| Compound | Space group | System | lab value | Theory | Remark | Volume per atom [Å³/atom] |
|---|---|---|---|---|---|---|
| RuIrCo | P3m1 | - | - | PBEsol | - | 12.8 |
| Zr₂Si₄C₃Ge₃ | P3m1 | - | - | rev-vdW-DF2 | - | 16.4 |
| SnSi₉ | Cm | - | - | PET-OMat-S (machine-learned potential) | - | 21.7 |
| BaSrTi₂O₆ | Cm | biaxial ε_∥ = -1.5%, (001) plane | - | rigid-ion Morse (force field) | doubtful | 12.3 |
| BiNiO₃ | R3c | biaxial ε_∥ = +1.6%, (0001) plane | - | PBE | - | 11.9 |
| TiNbO4 | Pmn21 | -1.2% biaxial strain in the (100) plane | - | PBEsol | - | 10.9 |
| Pt8Ge3Si5 | Pm | +1% biaxial strain in the (001) plane | - | PBEsol | - | 15.6 |
| Ta₃Re₇ | P3m1 | at 4 GPa | - | SevenNet-0 (machine-learned potential) | - | 15.9 |
| Al₂NP | Ima2 | - | - | PBEsol | - | 14.9 |
| ZrNbAu₂ | Amm2 | - | - | PBE | - | 18.8 |
| In2Al2AsSb3 | Pmm2 | +0.8% biaxial strain in the (100) plane | - | PBEsol | - | 30.4 |
| PtZnO₂ | P4/nmm | biaxial ε_∥ = -1.5%, (001) plane | - | rev-vdW-DF2 | - | 12.2 |
| Mg₅S₄Te | I4/m | - | - | PBEsol | - | 19.1 |
| KCdSb | P4/nmm | - | - | SevenNet-0+D3(BJ) (machine-learned potential) | - | 31.2 |
| Ag₃Cu₃Sn₂ | Pmm2 | biaxial ε_∥ = -0.75%, (100) plane | - | r2SCAN | - | 16.5 |
| Ge₃Pb₂C₃ | P3m1 | - | - | PBEsol | - | 16.9 |
| NbMoN2 | P-3m1 | +1% biaxial strain in the (10-10) plane | - | PET-MAD-S 1.6 (machine-learned potential) | - | 10.5 |
| In₃GaAl₂Sb₆ | Cm | uniaxial strain ∥ [100]: -1.2% | - | PBEsol | - | 31.6 |
| V₂CN | P4/mmm | biaxial ε_∥ = -2.4%, (110) plane | - | PBE+D2 | - | 8.4 |
| zinc blende GaN | F4̄3m | - | GaN (P63mc): volume 11.52 Å³/atom (diffraction) | r2SCAN | - | 11.7 |
| BaMnSe2 | R-3m | at 6 GPa | - | PBE | - | 25.0 |
| TiWNi2Si4 | P2/m | at 8 GPa | - | PET-OMat-S (machine-learned potential) | - | 12.7 |
| MoV₃O₈ | C2/m | biaxial ε_∥ = +1.5%, (001) plane | - | r2SCAN | - | 10.3 |
| LaY₃Al₈ | I4̄2d | - | - | PBE | - | 20.9 |
| CdZnS2 | Cm | - | - | MACE-MPA-0 (machine-learned potential) | - | 23.1 |
| CsMn₂P₂ | I4/mmm | - | volume 23.87 Å³/atom (diffraction) | MACE-MPA-0 (machine-learned potential) | - | 21.5 |
| WMoRuCo | Pmmm | - | - | MACE-MPA-0 (machine-learned potential) | - | 14.0 |
| TiW4 | C2/m | - | - | PET-OMat-S (machine-learned potential) | - | 16.1 |
| HfW₄NbC₆ | P3m1 | - | - | PBEsol | - | 10.7 |
| VTaCSi | R3m | biaxial ε_∥ = +2.4%, (0001) plane | - | PBE | - | 13.3 |
| Ba₂ScNbO₆ | Pmm2 | - | - | PBEsol | - | 13.9 |
| Pd₂CoNiSn₂Si₂ | Pm | - | - | PBEsol | - | 15.6 |